Simulation summary

PBE0-D3(BJ)//ωB97X-D3(BJ) gives the gas-phase reaction Hf(CH3O)(MeCp)2(CH3) + Si(NH2)4 → Hf(NHSi(NH2)3)(CH3O)(MeCp)(CH3) + MeCpH (second reactant: a molecular model of an amino group; surface modeled: silicon nitride; MeCpH: 1-methylcyclopentadiene) (remark: not checked against measurements; the new group bends back onto the metal, which a surface may not allow) a ΔHr(T = 298 K) of 33.4 kJ/mol.
r2SCAN on HSE06 geometries gives a N vacancy in BN [F4̄3m, cubic] (charge 0, spin 1/2, about D2d symmetry, nucleus: B with 3 N at 1.53 to 1.60 Å, with the most spin, mean of 4 alike) (remark: in a test radical the isotropic part was over 25% off the all-electron value) an isotropic hyperfine parameter a for ¹¹B of 137 MHz and a ¹¹B anisotropic hyperfine constant b (A∥ = a + 2b) of 14.3 MHz.
r2SCAN + Boltzmann transport with a constant mean free path gives Rh3Bi2S2 [C2/m] (r2SCAN structure, axes c < b < a) (remark: this method missed its lab check; a component's sign depends on the scattering that is assumed; the bands' parts of the mean Hall coefficient nearly cancel, so unequal scattering could change even its sign; so anisotropic that a polycrystal's value can lie far from the mean) a 295 K ordinary Hall coeff. (low field, avg. over directions, − for electrons, + for holes) of -3.03 ×10⁻¹⁰ m³/C.
PBE0-D3(BJ)/SMD//B3LYP-D4 with no outer waters predicts that the aqueous conversion of [BiCl2(H2O)6]⁺ (dodecahedral, singlet) to [BiCl2(H2O)4]⁺ (pentagonal pyramidal, singlet) (reaction balanced with liquid water) (remark: not checked against measurements) has a ΔG⦵ at 25 °C of -7.7 kJ/mol.
B2GP-PLYP-D3(BJ)//ωB97X-D3(BJ) predicts that the gas-phase dissociative electron attachment e⁻ + MoO2Cl2(NHMe2) → MoOCl2(NHMe2) + O⁻ (remark: not checked against measurements; a ground state's spin is unsure) has a thermochemical threshold at 0 K of 4.62 eV.
PBEsol gives Mg at the Al position in Mo₃Al [Pm3̄n, cubic] (remark: not checked against measurements) a ΔEf relative to the most stable Mg site (Mo-rich limit set by E_f = 0 for a native defect) of 0.00 eV, a ΔEf relative to the most stable Mg site (Al-rich limit set by E_f = 0 for a native defect) of 0.79 eV and a formation energy relative to the most stable Mg site, at the midpoint of the chemical potential range of 0.00 eV.
r2SCAN predicts that wurtzite Al0.75Sc0.25N with Y on 8.33% of the cation sites ((0001) film at -3% biaxial strain, one quasi-random Al32Sc12Y4N48 cell) (remark: the same calculation in r2SCAN+rVV10 missed its lab check) has an electromechanical coupling coefficient k_t² of 7.5 %.
r2SCAN on r2SCAN+rVV10 geometries predicts that a C atom (bonded to O and 3 C; one of 3 alike) of gaseous tris(tert-butoxy)(hydroxy)silane (Si(OH)(OtBu)3) (gas phase, single molecule) has a ground-state q_Bader(C) of 0.54 e and a Q_Bader of C (final state, incl. core-hole charge) of -0.52 e.
ωB97X-D3(BJ) gives the gas-phase silylation reaction MoBr₄ + SiH₄ → Mo(SiH₃)Br₃ + HBr a reaction entropy ΔSr (298 K, 1 bar) of 18.6 J/(mol K) and a ΔZPE_rxn of -2.6 kJ/mol.
RPBE gives Li₂PdAl [F4̄3m, cubic] an a of 6.170 angstrom. When it is measured, a = 6.033 Å (diffraction).
r2SCAN predicts that an In atom (neighbours O at 2.08, 2.11, 2.13, 2.15 and 2.19 Å; nearest metal Ga at 3.14 Å; 5.27 Å from the defect) at an O vacancy (charge +1; the missing O was bonded to 2 Ga and 1 Zn; nearest metals Zn at 1.8 Å, Ga at 1.9 Å, Ga at 2.3 Å, Ga at 2.9 Å and Ga at 3.6 Å) in amorphous In-Ga-Zn oxide (In:Ga:Zn = 1:2:1) (remark: a learned potential made the glass; this form is never the stable one in HSE06) has a spin-up minus spin-down s-electron count in the atomic PAW sphere of 0.005 electrons, a np↑ − np↓ within the atomic PAW sphere of 0.005 electrons and a d contribution to the atomic spin moment inside the PAW sphere of 0.002 electrons.
r2SCAN+rVV10 gives a shorted BaTiO₃ FeCAP (P4mm phase, (001) orientation) with RuO₂-terminated SrRuO₃(001) on both sides (17 cation planes thick, ending in BaO, cubic perovskite SrRuO3 strained to fit the film, abrupt single-domain model, with La in place of all the outermost cations at its top interface, polarized away from the top interface, planes counted from the interface that the polarization points away from) (remark: not checked against measurements) an electronic density of states D(EF) in cation layer 1 of 0.075 per eV per cation, an electronic density of states D(EF) in cation layer 2 of 0.056 per eV per cation, an electronic density of states D(EF) in cation layer 3 of 0.00094 per eV per cation, an electronic density of states D(EF) in cation layer 4 of 0.0030 per eV per cation, an electronic density of states D(EF) in cation layer 5 of 4.1e-05 per eV per cation and an electronic density of states D(EF) in cation layer 6 of 0.00020 per eV per cation.